C8H6Cl2CuN2 (C2/m): theory against experiment

Volume
- calculated, r2SCAN+rVV10: 10.73 Å³/atom
- expt.: 11.11 Å³/atom (113 K, diffraction)